β-BeI2: calculated and measured properties

Lattice constant c
- lab: 21.325 Å (diffraction)
- calculated, r²SCAN+D4: 21.27 Å
- calculated, HSE06+D3: 21.13 Å
- calculated, r²SCAN0: 21.1 Å
- calculated, LAK: 21.48 Å
- calculated, rVV10: 21.51 Å
- calculated, LDA: 21.13 Å
- calculated, PBEsol: 21.02 Å
- calculated, r²SCAN+rVV10: 21.41 Å
- calculated, SCAN: 21.17 Å
- calculated, r²SCANh: 21.15 Å
- calculated, PBE+D3: 21.32 Å
- calculated, BEEF-vdW: 21.25 Å
- calculated, vdW-DF2: 21.8 Å
- calculated, r²SCAN: 21.23 Å

Volume
- lab: 33.01 Å³/atom (diffraction)
- calculated, LAK: 35.17 Å³/atom
- calculated, MS2: 36.19 Å³/atom
- calculated, PBE+D3: 32.18 Å³/atom
- calculated, vdW-DF2: 36.14 Å³/atom
- calculated, LDA: 30.62 Å³/atom
- calculated, r²SCAN-L: 35.26 Å³/atom
- calculated, r²SCAN: 35.68 Å³/atom
- calculated, PET-MAD (a learned potential that was trained on r²SCAN), at its own relaxed structure and not DFT's: 34.46 Å³/atom
- calculated, r²SCAN+D3: 33.33 Å³/atom
- calculated, r²SCAN+rVV10: 32.96 Å³/atom
- calculated, r²SCAN+D4: 33.95 Å³/atom
- calculated, r²SCAN0: 35.41 Å³/atom
- calculated, PBEsol: 33.75 Å³/atom
- calculated, SCAN: 35.02 Å³/atom

Lattice constant a
- lab: 12.19 Å (diffraction)
- calculated, r²SCAN+rVV10: 12.16 Å
- calculated, PBEsol: 12.41 Å
- calculated, LAK: 12.54 Å
- calculated, optB88-vdW: 12.21 Å
- calculated, LDA: 11.79 Å
- calculated, r²SCAN+D3: 12.25 Å
- calculated, optB86b-vdW: 12.05 Å
- calculated, SCAN: 12.6 Å
- calculated, rVV10: 12.17 Å
- calculated, r²SCAN: 12.7 Å
- calculated, rev-vdW-DF2: 12.07 Å
- calculated, PBE+D3: 12.04 Å
- calculated, vdW-DF2: 12.62 Å
- calculated, HSE06+D3: 11.88 Å